Within r²SCAN, a (100)-oriented MgPd5Zn2 surface (space group I4/mmm) (8.2 Å film) is found to have a vacuum work function of 4.47 eV.
The (11-20) surface of HfZrCSb (space group P-3m1) (8.5 Å film) was studied in HSE06, where its vacuum work function equals 3.96 eV.
MoSiGe (space group P3212) was studied in RPA@r²SCAN, where its enthalpy of formation equals -0.24 eV atom⁻¹.
Within r²SCAN, a (010)-oriented InGaPSb surface (space group Cm) (10.6 Å film) is found to have a specific surface energy of 0.51 J m⁻².
A (0001) film of Fe (about 8 Å thick, with Ag for the outermost Fe) was studied in HSE06, where its magnetization M equals 1.39 μ_B/atom.
Within LDA, MgCdTe2 (space group R3m) (remark: doubtful: it includes the strain energy of another functional's geometry) is found to have an enthalpy of formation of -0.56 eV atom⁻¹.
Within HSE06, hexagonal YInO3 (space group P63cm) is found to have an enthalpy of formation of -2.69 eV atom⁻¹.
Within PBEsol, a (11-20)-oriented InBP2 surface (space group R3m) (5.4 Å film) is found to have a vacuum work function of 4.89 eV.
Within SOGGA, the S_O defect (site 1 of 3) in MgZn2O3 (space group Cc) (1 in 18) is found to have a calculated widest band gap in the vicinity of the Fermi level of 1.269 eV and a calculated occupied-unoccupied gap of 1.269 eV. As measured, MgZn2O3 (alloy, P63mc) has a band gap of 3.99 eV (film, optical transmission).
Li substituting for Ni (site 3 of 3) in FeNi6 (space group I4/mmm) (8.33% Li) was studied in PBEsol, where its density of electronic states g(E) within roughly 0.4 eV on either side of the Fermi level equals 1.261 states/eV per atom, its spin polarization near the Fermi level equals -49.20 %, its net spin magnetisation per cell equals 11.55 μ_B and its max. atomic spin moment m_s equals 2.603 μ_B.
Within r²SCAN, a (110)-oriented Sr3In4Ge2 surface (space group C2/m) (17.2 Å film) is found to have a vacuum work function of 3.42 eV.
Within PBEsol, a (010) film of TiRh2 (about 12 Å thick, with Ta for the outermost Ti) is found to have a vacuum work function of 4.97 eV.
a (100)-oriented CaRuAsF surface (space group P4/nmm) (8.1 Å film) was studied in r²SCAN, where its specific surface energy equals 1.34 J m⁻².
LiH3Se2O6 (space group Pc) was studied in r²SCAN0, where its calculated widest band gap in the vicinity of the Fermi level equals 7.022 eV and its calculated occupied-unoccupied gap equals 7.022 eV. Experiment gives LiH3Se2O6 (Pc) an optical gap of 4.9 eV (single crystal, 293 K, optical absorption edge).
Within BEEF-vdW, the Pb_Cu defect in rhombohedral LaCuO3 (1 in 8) is found to have a density of electronic states g(E) within roughly 0.4 eV on either side of the Fermi level of 0.280 states/eV per atom.
The Sb_Co defect in FeCo2Ga (space group Fm-3m) (1 in 16) was studied in r²SCAN+rVV10, where its density of electronic states g(E) within roughly 0.4 eV on either side of the Fermi level equals 0.366 states/eV per atom, its spin polarization near the Fermi level equals -10.68 %, its net spin magnetisation per cell equals 42.64 μ_B and its max. atomic spin moment m_s equals 3.045 μ_B.